Calculated properties

| Crystal | Symmetry | System | Functional | Mean atomic volume [Å³ per atom] | experiment |
|---|---|---|---|---|---|
| Na2TlSbSe4 | I-42m | - | hybrid DFT (HSE06) | 31.3 | - |
| AgAuAl<sub>2</sub>S<sub>4</sub> | I-4 | - | PET-MAD-S 1.6+D3(BJ) (machine-learned potential) | 20.7 | - |
| RbKMg<sub>2</sub>Sb<sub>2</sub> | P4mm | - | DFT (r2SCAN) | 33.2 | - |
| ZrZnGa2 | P4/mmm | - | PET-OMat-S (machine-learned potential) | 16.9 | - |
| Y<sub>3</sub>Hg<sub>2</sub>In | P4/mmm | - | HSE12s | 26.1 | - |
| HfPtCu<sub>2</sub> | P4/mmm | - | SCAN | 14.7 | - |
| palladium monogermanide | P4/nmm | - | BLYP | 17.6 | PdGe (Pnma): volume 15.75 Å³/atom (diffraction) |
| NaBO2 | Cmc21 | +3% uniaxial strain along [010] | DFT (r2SCAN) | 12.7 | unstrained NaBO2 (R-3c): volume 11.08 Å³/atom (diffraction) |
| ordered Mg<sub>0.5</sub>Zn<sub>0.5</sub>O | C2/m | -1% uniaxial strain along [010] | DFT (LDA) | 9.2 | - |
| cadmium metaphosphate | P-31m | - | PET-MAD-S 1.6 (machine-learned potential) | 9.7 | CdP2O6 (C2/c): volume 13.41 Å³/atom (296 K, diffraction) |
| thallous iodide | P2<sub>1</sub>/m | - | optB88-vdW | 39.5 | TlI (Pm-3m): volume 36.99 Å³/atom (diffraction) |
| LaZrCo2Pb2 | P-3m1 | - | DFT (r2SCAN) | 21.8 | - |
| Bi<sub>3</sub>SbS<sub>4</sub>Br<sub>4</sub> | P1 | +1.2% biaxial strain in the (100) plane | HSE06+D3(BJ) | 26.5 | - |
| zirconium germanate | Cmmm | -0.75% biaxial strain in the (010) plane | rigid-ion Morse (force field) | 10.9 | unstrained ZrGeO4 (I41/a): volume 10.41 Å³/atom (diffraction) |
| AlTe | R-3m | - | DFT (LDA) | 30.1 | - |
| MgTiCu4 | Cmmm | - | r2SCAN+SOC | 13.3 | - |
| Cu<sub>2</sub>ZnGeTe<sub>2</sub>Se<sub>2</sub> | P1 | - | BEEF-vdW | 25.9 | - |
| CsRbCa2AsSb | P4mm | - | PET-OMAD-S (machine-learned potential) | 37.7 | - |
| IST | Immm | at 2 GPa | hybrid DFT (HSE06) | 28.1 | - |
| Ta<sub>2</sub>Zr<sub>2</sub>CN | P3m1 | - | r2SCAN+SOC | 15.0 | - |
| Hf4CB3 | P4/mmm | - | DFT-PBEsol | 13.3 | - |
| CsKScBiTe<sub>4</sub> | P2/m | - | DFT (LDA) | 34.1 | - |
| PtAlO2 | R-3m | - | hybrid DFT (HSE06) | 10.3 | - |
| LaZnGaAl<sub>2</sub> | Imm2 | - | MACE-MPA-0 (machine-learned potential) | 20.4 | - |